DFT results

| Formula | Symmetry | Case | Theory | Remark | Volume per atom [Å^3/atom] | measured |
|---|---|---|---|---|---|---|
| Ta4Nb4MnFe | Cmmm | uniaxial strain ∥ [010]: +0.8% | DFT-r2SCAN | - | 16.4 | - |
| AlB2-type WB2 | P6/mmm | - | SevenNet-l3i5 (machine-learned potential) | - | 8.9 | volume = 8.03 Å³/atom (diffraction) |
| Ir4NbV3 | I4/mmm | - | DFT-r2SCAN | - | 14.2 | - |
| ZrAuZn4 | P6/mmm | (11-20) in-plane biaxial strain of -0.8% | PET-MAD-S 1.6 (machine-learned potential) | - | 15.7 | - |
| ScAsO3 | R3m | - | DFT (LDA) | - | 13.8 | - |
| PdNi2AgIn2 | Cmmm | - | DFT-PBEsol | - | 17.5 | - |
| WCu4Al | Cmmm | - | MS-PBEl | - | 12.7 | - |
| TiSnSSe3 | Cm | - | r2SCAN+D3(BJ) | doubtful | 23.5 | - |
| Ti5WAu2 | P-4m2 | - | r2SCAN+D3(BJ)-ATM | - | 16.1 | - |
| CaCo2O6 | P-31m | - | DFT-PBEsol | - | 11.1 | - |
| InGa5As6 | P31m | uniaxial strain ∥ [11-20]: +3% | DFT-r2SCAN | - | 24.0 | - |
| InB3N3P | R3m | - | HSE12s | - | 9.4 | - |
| Cs4SiGeS6 | Cm | external pressure of 4 GPa | DFT-HSE06 | - | 29.2 | - |
| SrAs3 | C2/m | - | DFT-r2SCAN | - | 26.0 | - |
| Cd2HgSeTe2 | C2 | - | PET-OMAD-S (machine-learned potential) | - | 28.2 | - |
| Rh2Cu3 | I4/mmm | external pressure of 16 GPa | DFT-PBEsol | - | 11.6 | - |
| Ca2GaSn | Amm2 | - | SevenNet-l3i5 (machine-learned potential) | - | 28.8 | - |
| half-Heusler TiCoSb | - | uniaxial strain ∥ [110]: -1% | PET-OMAD-S (machine-learned potential) | - | 16.3 | - |
| ordered Sr0.25Ca0.75Se2 | P2 | - | AM05 | - | 26.1 | - |
| PtSn2S5Se | P3m1 | - | BEEF-vdW | doubtful: it relaxed to a cell whose proportions differ from the given one's by over 8% | 24.8 | - |
| ZnCd2SSe2 | P3m1 | - | DFT-PBEsol | - | 20.0 | - |
| SrNi2Sb2 | P-3m1 | - | MS-B86bl | - | 23.6 | - |
| YAgSeS | P3m1 | (0001) in-plane biaxial strain of -1% | DFT-r2SCAN | - | 24.5 | - |
| Sc4Ag4Al3Ga | Imm2 | - | DFT-HSE06 | - | 18.9 | - |